| formula | space group | functional | remark | result | experiment |
|---|---|---|---|---|---|
| PtZnAl2 | Cmcm | r²SCAN | - | plasma frequency 5.36 eV; root-mean-square Fermi velocity 8.91 ×10⁵ m/s; electrical resistivity times electron MFP 16.2 ×10⁻¹⁶ Ω m²; ħω_p,min 4.83 eV; maximum Drude plasma frequency 6.11 eV; figure of merit ρλ along the optimal transport axis 13.3 ×10⁻¹⁶ Ω m² | - |
| YPd4CuZn2 | R-3m | r²SCAN | - | Y 4d PDOS at EF (states/eV/Y atom) 0.72; Pd 4d PDOS at EF (states/eV/Pd atom) 0.20; Cu 3d PDOS at EF (states/eV/Cu atom) 0.11; Zn 3d PDOS at EF (states/eV/Zn atom) 0.009 | - |
| Ba3Sr4 | C2/m | r²SCAN | - | Sr–Sr nearest-neighbor distance 4.09 Å; Ba–Ba nearest-neighbor distance 4.15 Å | - |
| SrGdAgTe3 | Cmcm | r2SCAN+rVV10 | - | shortest Ag–Te bond length 2.78 Å; shortest Gd–Te bond length 3.12 Å; shortest Sr–Te bond length 3.33 Å | - |
| MgRu2Al3 | P4/mmm | r²SCAN | - | elastic stiffness constant C11 290 GPa; elastic stiffness constant C12 91.8 GPa; elastic stiffness constant C13 83.9 GPa; elastic stiffness constant C33 142 GPa; elastic stiffness constant C44 112 GPa; elastic stiffness constant C66 117 GPa | - |
| MgCu3 | P63/mmc | r²SCAN | - | magnitude of CQ(Cu) 5.82 MHz; Cu NQR frequency ν_NQR (highest line) 2.98 MHz | - |
| TlLaI | R-3m | r2SCAN+rVV10 | - | mean energy of the filled lanthanum 4f states measured from the valence band edge -1.84 eV; number of electrons in occupied 5p states per I atom 5.2; mean energy of the filled iodine 5p states measured from the valence band edge -3.99 eV | - |
| YNi5Sb3 | Cmcm | r²SCAN | - | Y 4d PDOS at EF (states/eV/Y atom) 0.55; Ni 3d PDOS at EF (states/eV/Ni atom) 0.60; Sb 5s PDOS at EF (states/eV/Sb atom) 0.044; Sb 5p PDOS at EF (states/eV/Sb atom) 0.36 | - |
| Cs8Ag2HgO | P-1 | r²SCAN | - | V/N 57.2 Å³ per atom | - |
| Ag3AuZn2 | C2/m | r²SCAN | - | electronic density of states at the Fermi level N(EF) 0.28 per eV per atom | - |
| NbMnRuSn | F-43m | r²SCAN | metallic, and in good metals electrons carry most of the heat | B/G 3.43; longitudinal acoustic velocity 5.04 km s⁻¹; transverse speed of sound 2.31 km s⁻¹; average sound velocity 2.60 km s⁻¹; Debye temperature 307 K; minimum lattice contribution to the thermal conductivity 0.84 W/mK | - |
| Hf2RhIn | P4/mmm | r²SCAN | - | shear modulus 54.2 GPa; tensile modulus 143 GPa; transverse contraction ratio 0.32; ρ_calc 12.3 g/cm³; bulk modulus 130 GPa; universal anisotropy factor AU 0.04 | - |
| NbTe2 (niobium(IV) telluride) | P-6m2 | r2SCAN+rVV10 | - | shortest Nb–Te bond length 2.80 Å | - |
| CaTi2S4 | C2/m | r²SCAN | - | average QTAIM atomic volume of Ca 13.5 Å^3; average QTAIM atomic volume of Ti 9.7 Å^3; average QTAIM atomic volume of S 27.7 Å^3 | - |
| Ba8Ag3Au | R-3m | r2SCAN+rVV10 | - | elastic stiffness constant C11 21.3 GPa; elastic stiffness constant C12 9.5 GPa; elastic stiffness constant C13 8.3 GPa; elastic stiffness constant C33 15.5 GPa; elastic stiffness constant C44 6.0 GPa; elastic stiffness constant C14 0.8 GPa | - |
| SrCuAl | P4/nmm | r²SCAN | - | V/N 24.6 Å³ per atom | - |
| Cs3Ta2Ni3S8 | C2 | r2SCAN+rVV10 | - | saturation magnetization 0.083 T | - |
| FePt (iron platinum) | C2/m | r²SCAN | - | enthalpy of formation -0.28 eV atom⁻¹ | FePt (P4/mmm): formation enthalpy = -45.9 kJ/mol (give or take 0.02) |
| CdIn2Te4 | I-42m | r2SCAN+rVV10 | - | mean Bader charge on cadmium atoms 0.56 e; mean Bader charge on indium atoms 0.82 e; mean Bader charge on tellurium atoms -0.55 e | - |
| BaLaPt2Sb2 | P-3m1 | r2SCAN+rVV10 | - | average QTAIM atomic volume of Ba 27.4 Å^3; average QTAIM atomic volume of La 21.6 Å^3; average QTAIM atomic volume of Pt 28.4 Å^3; average QTAIM atomic volume of Sb 29.1 Å^3 | - |
| AgV2(PO4)3 | R-3c | r2SCAN+U shifted to the HSE06 gap | - | calculated absorption onset energy minus bandgap 0.03 eV; direct optical absorption onset E_onset at 10 μm⁻¹ 2.55 eV; 589 nm absorption coefficient due to k-conserving transitions 0.00 per μm; maximum theoretical PV efficiency for a 0.5-micrometer-thick absorber (direct absorption only) 12.0 % | - |
| Fe2HfSnO6 | P1 | r2SCAN+U shifted to the HSE06 gap | - | n(589 nm, E ⊥ ab) 2.08; index of refraction along b at a wavelength of 589 nm 2.11; index of refraction at 589 nm along a principal axis tilted 30° from a 2.12 | - |
| Tl4SeI2 | Pbam | r2SCAN+rVV10 | - | calculated Eg^dir (with SOC) 1.14 eV | - |
| Ti2CrIr | P4/mmm | r²SCAN | - | magnitude of the Ti spin magnetic moment with spin-orbit coupling 0.32 μB; magnitude of the Cr spin magnetic moment with spin-orbit coupling 1.56 μB; net spin magnetic moment including spin–orbit interaction 0.85 μB per formula unit | - |